r2SCAN+D4 gives the (10-10) surface of wurtzite BP in P63mc (16.5 Å film) (remark: doubtful: it includes the strain energy of another functional's geometry) a surface energy of 1.80 J/m².

r2SCAN predicts that a neutral vacant Al site (site 1 of 2) in ZnAl2SnO6 in R3, no. 146 (calculated in a cell of 40 atoms) has a net spin moment of the cell of 3 μB and a largest spin moment on one atom of 0.484 μB.

r2SCAN predicts that neutral Pd on the Y site in Y2PdGe2 in P4/mbm, no. 127 (calculated in a cell of 30 atoms) has a density of states within about 0.4 eV of the Fermi level of 0.517 states/eV per atom.

r2SCAN+rVV10 predicts that a 2D sheet of CoSe (cobalt(II) selenide) in R-3m, no. 166 (2 ML) has a density of states within about 0.2 eV of the Fermi level of 0.853 states/eV per atom.

HISS gives a (10-10)-cut slab of La6GaSb2 (thickness: approx. 15 Å, indexing: ordered cell, substitution: Y for outermost La) a calculated band gap of 0.00 eV.

HSE06 gives IrO3 in R-3c a density of states within about 0.4 eV of the Fermi level of 0.318 states/eV per atom.

r2SCAN+rVV10 gives the IrNiSi (110) surface in F-43m, no. 216 (7.7 Å thin film) a work function of 5.12 eV.

PBEsol predicts that the (110) surface of MgZr3Co2 in P4/mmm (6.5 Å film) (remark: doubtful) has a density of states within about 0.2 eV of the Fermi level of 1.053 states/eV per atom.

N12 gives a neutral vacant Ag site (site 5 of 5) in Ag9Cu in Pmmm, no. 47 (Cu-rich limit, 40-atom supercell) (remark: doubtful: it includes the strain energy of another functional's geometry) a defect formation energy of 1.13 eV.

PBEsol predicts that an In-for-Fe substitution in Li2FeBr4 in Cmmm, no. 65 (1 of 4 replaced) has a calculated widest gap near the Fermi level of 0.588 eV and a calculated gap between filled and empty levels of 0.000 eV.

AM05 gives a P-for-Se substitution (next to 3 Ca and 3 La) in Ca2LaSe3 in P-3m1, no. 164 (1 of 12 replaced) a density of states within about 0.4 eV of the Fermi level of 0.264 states/eV per atom.

r2SCAN predicts that the (010) surface of GaTaO4 in Pna21 (9.3 Å film) has an ionization potential of 8.33 eV.

MACE-MPA-0 (machine-learned potential) gives neutral Xe at an interstitial site in Li2Cu2TeO6 in C2/m, no. 12 (33-atom cell, μi = μi(pure element)) a defect formation energy of 4.47 eV.

r2SCAN gives TiSiC2 in R3m, no. 160 (remark: doubtful) a hole mass (harmonic mean over directions) of 0.767 m_e.

HSE06 gives Rh5CuAl6 in Immm (remark: doubtful: it includes the strain energy of another functional's geometry) an energy of formation of -1.15 eV per atom.

PBEsol gives the (100) surface of Ag2Al in C2/c (3.5 Å film) a density of states within about 0.2 eV of the Fermi level of 0.505 states/eV per atom.

PBEsol gives the W2Si3Ge (010) surface in Amm2, no. 38 (9.1 Å thin film) (remark: doubtful) a density of states within about 0.2 eV of the Fermi level of 0.490 states/eV per atom.

PBEsol+D3 gives the CdSiPAs (010) surface in Cc, no. 9 (4.1 Å thin film) an ionization potential of 5.59 eV.

PBEsol gives the Sc7Rh2Se2 (010) surface in Imm2, no. 44 (21.0 Å thin film) a work function of 3.88 eV.

HSE06 gives Hg2Zn3Te5 in R3m, no. 160 a lattice constant a of 4.464 Å, a lattice constant c of 54.75 Å, a density of 6.514 g/cm³, a mean distance to the nearest neighbour of 2.696 Å and a shortest distance between two atoms of 2.654 Å.

r2SCAN+SOC predicts that a neutral N interstitial in Zr4InTe8 in R-3m (26-atom cell, from the pure elements) (remark: doubtful: it includes the strain energy of another functional's geometry) has a defect formation energy of -0.16 eV.

r2SCAN gives Rb2ZnGe in Cmcm, no. 63 a hole mass (harmonic mean over directions) of 1.310 m_e.

r2SCAN predicts that a Cd-for-Mg substitution in MgLaNi4 in F-43m, no. 216 (1 of 4 replaced) has a lattice constant a of 7.088 Å, a mean distance from the doped site to its 16 nearest neighbours of 2.983 Å and a change in volume per atom of 0.565 %.

r2SCAN+D3(BJ) predicts that SeS7 in P1 has a volume of 25.1 Å³ per atom.

r2SCAN gives neutral Al on the In site (site 2 of 3) in In3Ga2Al3As8 in Cm, no. 8 (48-atom cell, μi = μi(pure element)) a defect formation energy of -0.64 eV.

r2SCAN predicts that zeta-niobia has a lattice constant a of 12.79 Å, a lattice constant b of 4.893 Å and a lattice constant c of 5.578 Å. In experiments on Nb2O5 (C2/c), a = 12.73 Å (crystal structure determination, on the paper's own axes).

r2SCAN gives a Pd-for-Pt substitution (next to 5 Pt, 8 Sc and 1 Zn) in Sc5Pt4Zn in P4/mmm, no. 123 (1 of 16 replaced) a lattice constant a of 3.352 Å, a lattice constant c of 15.87 Å, a mean distance from the doped site to its 14 nearest neighbours of 3.040 Å and a change in volume per atom of 0.055 %.

HSE06 gives neutral Al on the Sc site in MgSc2Al9 in P4/mmm, no. 123 (calculated in a cell of 48 atoms) a density of states within about 0.4 eV of the Fermi level of 0.315 states/eV per atom.

PET-OMat-S (machine-learned potential) gives a neutral vacant Ge site (site 2 of 7) in SnGe7Si4 in Pm, no. 6 (24-atom cell, μi = μi(pure element)) (remark: doubtful: a label or description may not fit the structure that was computed) a defect formation energy of 2.34 eV.

HSE06 gives Zn substituting for Cu in KCuH2 in I-42d (1 in 8) a calculated widest gap near the Fermi level of 3.346 eV and a calculated gap between filled and empty levels of 0.000 eV.

r2SCAN gives Mg2La3Al7 in R-3m a density of states within about 0.4 eV of the Fermi level of 0.408 states/eV per atom.

HSE06+D3(BJ) predicts that a Mg-for-Ti substitution in TiS2 (titanium(IV) sulfide) in P-3m1, no. 164 (1 of 9 replaced) (remark: doubtful: it includes the strain energy of another functional's geometry) has a substitution energy of 3.51 eV.